Calculated properties

rhombohedral Y2Ni7 by r2SCAN (remark: the magnetic order is undecided) → total magnetic moment per atom 0.19 μB/atom [experimental value: net moment 0.0622 μB/atom]
zinkosite (anhydrous zinc sulfate) by r2SCAN → total magnetic moment per atom 0.00 μB/atom
Al1 C1 Ta3 (Cmcm) by r2SCAN → total magnetic moment per atom 0.00 μB/atom
Cr4 Si5 Ti2 (Ibam) by r2SCAN → total magnetic moment per atom 0.00 μB/atom